Computed values

When InGaN2 (#156) (uniaxial strain ε = -0.5% along [11-20]) is calculated with HSE06@PBE, the calculated band gap is 1.3 eV. Experiment gives In0.5Ga0.5N (alloy, wurtzite, P63mc) a band gap of 1.75 eV (film, 295 K, optical absorption).
We ran PBE+D3(BJ) on Hf3TiSe8 (#12) (under +1.5% shear between [100] and [010]) and found that its calculated band gap is 0.0 eV.
We ran PBEsol on Cd3InAlO6 (#160) (remark: doubtful: the gap is so narrow that the bands may be crossed or inverted) and found that its calculated band gap is 0.0 eV.
We ran PBEsol on a 2D form of GeSe and found that its calculated band gap is 0.9 eV.
We ran TPSS on Y2GeSiO7 (Pm) (+1% biaxial strain in the (001) plane) and found that its calculated band gap is 4.3 eV.
When AuCuSb (#25) (-1.5% (001) biaxial strain) is calculated with r²SCAN, the calculated band gap is 0.0 eV.
We ran HSE06 on reidite (ZrSiO4) (I41/a) and found that its calculated band gap is 6.1 eV. In the lab, ZrSiO4 (I41/amd) shows a band gap of 7.1 eV (estimate from synchrotron-excited luminescence spectra).
We ran PBE0@PBE on Sb4Se3S3 (#31) (-0.8% (010) biaxial strain) and found that its calculated band gap is 2.0 eV. In experiments on Sb4Se3S3 (alloy, Pnma), the band gap is 1.33 eV (nanostructure, optical absorption).